Computed values

With DFT (r2SCAN), we obtain for YZrPt₂ [Amm2] a calculated electronic band gap of 0.00 eV.

With DFT (r2SCAN), we obtain for ScNi₂RuC [P4/mmm] an avg. Bader vol. (Sc) of 9.9 Å3, an avg. Bader vol. (Ni) of 12.5 Å3, an avg. Bader vol. (Ru) of 16.9 Å3 and an avg. Bader vol. (C) of 8.2 Å3.

With DFT (r2SCAN), we obtain for Y4RuSn [C2/c] a total spin magnetic moment with spin-orbit coupling of 0.57 μB per formula unit.

Calculations on MnGa2Se2S2 [C2] with DFT (r2SCAN) yield a Se 4p-band center vs. VBM (occupied states) of -2.21 eV, a number of 3p electrons per sulfur atom in filled states of 4.7 and a S 3p-band center vs. VBM (occupied states) of -2.64 eV.

Calculations on Zr₁₀MnSb₅ [I422] with DFT (r2SCAN) yield a shortest Mn–Sb bond length of 2.79 Å, a nearest-neighbour Zr–Zr distance of 2.79 Å, a shortest Zr–Mn bond length of 2.92 Å and a shortest Zr–Sb bond length of 2.93 Å.

With DFT (r2SCAN), we obtain for Mg₂NbN₃ [C2/c] a mh* along [101̄] of 0.46 mₑ, a hole effective mass at 23° from the normal to the ab plane of 0.79 mₑ and a hole mass along the b-axis of 1.4 mₑ.

With r2SCAN+rVV10 shifted to the HSE06 gap, we obtain for NpOF3 [C2/m] a refractive index n in the crystallographic c direction at λ = 589 nm of 1.62, a n (E ∥ b, λ = 589 nm) of 1.68 and a RI (589 nm, ⊥ bc plane) of 1.98.

With DFT (r2SCAN), we obtain for Y5Rh6In [Immm] a spectral width of the indefinite-permittivity range of 0.00 eV and an interband ε2 averaged over 800–2500 nm of 41.

With DFT (r2SCAN), we obtain for La6IrAg2 [P21/c] a mean net atomic charge of La from Bader analysis of 0.89 e, a mean net atomic charge of Ir from Bader analysis of -2.05 e and a mean net atomic charge of Ag from Bader analysis of -1.66 e.

Calculations on Na₃CoIn₃O₈ [R3̄m] with r2SCAN+U yield a me* of 1.20 mₑ.

Calculations on Na₅AlO₄ [Pbca] with DFT (r2SCAN) yield a shortest Al–O bond length of 1.77 Å and a shortest Na–O bond length of 2.22 Å.

Calculations on SiO₂ [I4̄2d] with r2SCAN with spin–orbit coupling yield a spin splitting of the valence band of 0.00 meV and a spin-orbit-induced spin splitting in the conduction band of 0.00 meV.

Calculations on Li₅US₅ [C2/m] with hybrid DFT (HSE06) yield a calculated direct gap Eg^dir of 2.65 eV.

Calculations on Rb2ReBr5Cl [I4mm] with r2SCAN+rVV10 yield a magnetic moment of 0.00 Bohr magnetons per atom.

Calculations on LaRuAl₄Si₂ [P4/mmm] with DFT (r2SCAN) yield a reflectance at 450 nm of 50 %, a reflectance at 550 nm of 53 %, a reflectance at 633 nm of 57 % and a reflectance at 650 nm of 56 %.

Calculations on Ba5Sb2O10 [Cmc21] with DFT (r2SCAN) yield an E_above_hull of 0.0 meV/atom, a cohesive energy (E_coh) of 5.10 eV atom⁻¹, a ρ_calc of 6.21 g cm⁻³ and a formation enthalpy with spin-orbit coupling of -2.529 eV atom⁻¹.

With DFT (r2SCAN), we obtain for Ba₆ZnRu₂O₁₂ [C2/m] a mean net atomic charge of Ba from Bader analysis of 1.55 e, a mean net atomic charge of Zn from Bader analysis of 1.33 e, a mean net atomic charge of Ru from Bader analysis of 2.04 e and a mean net atomic charge of O from Bader analysis of -1.23 e.

With DFT (r2SCAN), we obtain for GaTaO₄ [Pnc2] a me* of 1.40 mₑ.

Calculations on LaNi₂B₂C [I4/mmm] with DFT (r2SCAN) yield an electric field gradient Vzz at C of -2.15 ×10²¹ V/m² and a C quadrupolar asymmetry parameter ηQ of 0.00.

Calculations on Co₄Al₃Si [P4/mmm] with DFT (r2SCAN) yield a free-carrier plasma frequency of 4.48 eV, an rms electron group velocity at EF of 5.38 ×10⁵ m/s, a λ × ρ0 of 14.3 ×10⁻¹⁶ Ω m², a lowest Drude plasma frequency of 4.41 eV, a largest intraband plasma frequency of 4.61 eV and a resistivity–mean free path product along the best axis of 14.2 ×10⁻¹⁶ Ω m².

With DFT (r2SCAN), we obtain for Ca4PbSn [P4/mmm] a hole effective mass mh* in the (001) plane of 2.3 mₑ and a hole mass parallel to the c-axis of 5.7 mₑ.

With r2SCAN+U, we obtain for GaNbVO₆ [P4₂nm] an electron mass m* in the basal (ab) plane of 3.2 mₑ and a c-axis electron effective mass of 4.6 mₑ.

Calculations on Ca₂Pt₅InAl₂ [P4/mbm] with DFT (r2SCAN) yield a reflectance at 450 nm of 59 %, a reflectance at 550 nm of 66 %, a reflectance at 633 nm of 69 % and a reflectance at 650 nm of 70 %.

As measured, Ge(SeO3)2 (P21/c) has a band gap of 5.27 eV (powder, optical diffuse reflectance). Calculations on Ge(SeO₃)₂ [Pa3̄] with hybrid DFT (HSE06) yield a calculated electronic band gap of 5.09 eV.